Computed values

HSE predicts that Ga$_{4}$CN$_{2}$O (space group I$\bar{4}$2m) has a calculated smallest direct gap of 2.853 eV. HSE gives Zn$_{3}$S$_{2}$Te (space group I$\bar{4}$m2) (under biaxial strain of +2.4% in the (001) plane) a calculated band gap of 2.19 eV. PET-OMAD-S+D3(BJ) (machine-learned potential) gives Bi3SbTe6 (space group Cm) a volume of 31.5 Å³ per atom. PBEsol+SOC gives RhNiAg$_{4}$ (space group Pmmm) a net magnetic moment of 0.08 μB per atom. PET-OMat-S (machine-learned potential) predicts that In$_{4}$PAs$_{2}$Sb (space group P$\bar{4}$m2) has a bulk modulus of 47 GPa. LDA predicts that Ag$_{3}$ZnAl$_{6}$ (space group P$\bar{3}$m1) (remark: doubtful) has a density of states within about 0.2 eV of the Fermi level of 0.318 states/eV per atom. HSE predicts that BaSrF2 (space group R-3m) has a bulk modulus of 35 GPa. HSE gives RhPt$_{2}$Sn (space group P4/mmm) an elastic constant C13 of 174.0 GPa, an elastic constant C33 of 342.6 GPa, an elastic constant C44 of 97.08 GPa, a Poisson's ratio (Hill average) of 0.320, a longitudinal speed of sound in a polycrystal of 4.695 km/s and a transverse speed of sound in a polycrystal of 2.414 km/s. LDA gives Mg$_{6}$SSe$_{2}$Te$_{3}$ (space group Pm) (+2.4% biaxial strain parallel to (100), zero out-of-plane strain) a calculated smallest direct gap of 1.918 eV. As measured, unstrained Zr2CS (211 MAX phase, hexagonal, P63/mmc) has a band gap of 0 eV (metallic, no gap). HSE gives zirconium carbosulfide MAX phase (space group P6$_{3}$/mmc) (under biaxial strain of +1.5% in the (10$\bar{1}$0) plane) a calculated band gap of 0.00 eV. GGA-PBEsol gives IrIn$_{6}$ (space group P4/mmm) (at p = 1 GPa) a lowest optical phonon at the zone centre (negative if imaginary) of 35.64 cm⁻¹. r2SCAN+D3(BJ) gives GaIn$_{3}$As$_{4}$ (space group P$\bar{3}$m1) ([1$\bar{1}$00], [0001] shear strain component = +4.5%) an energy relative to the unstrained cell of 2.648 meV/atom and a shear stress of 0.832 GPa. GGA-PBEsol predicts that cadmium nitride (space group P6$_{3}$/mmc) has a shear modulus (Hill average) of 27.76 GPa, a Young's modulus (Hill average) of 76.68 GPa, an elastic constant C11 of 149.5 GPa, an elastic constant C12 of 114.3 GPa, an elastic constant C13 of 71.70 GPa and an elastic constant C33 of 157.8 GPa. HSE gives PbSi4C (space group Imm2) (-3.6% uniaxial strain along [010], other dimensions held) (remark: doubtful) an energy relative to the unstrained cell of 13.74 meV/atom. SevenNet-0 (machine-learned potential) predicts that TiMoAuAl (space group Pmmm) (remark: without LO-TO splitting) has a highest zone-center phonon frequency of 280 cm⁻¹. r²SCAN gives MgHfSe$_{3}$ (space group R$\bar{3}$) (remark: without LO-TO splitting) a highest zone-center phonon frequency of 235 cm⁻¹.